[DFT (LDA)] ordered Hf0.5Ti0.5O2(110) slab (space group #141), 4.8 Å film: ionization potential = 7.7 eV
[GFN1-xTB (tight binding)] germanium: volume per atom = 24 A^3/atom [experimental value: volume 22.63 Å³/atom (298 K, diffraction)]
[PW91] YCu (space group Pm-3m), (110) surface, 9.7 Å film (remark: doubtful: it includes the strain energy of another functional's geometry): surface formation energy = 1.3 J/m2
[EAM (force field)] Al2FeCo3 (space group #164): bulk modulus B = 162 GPa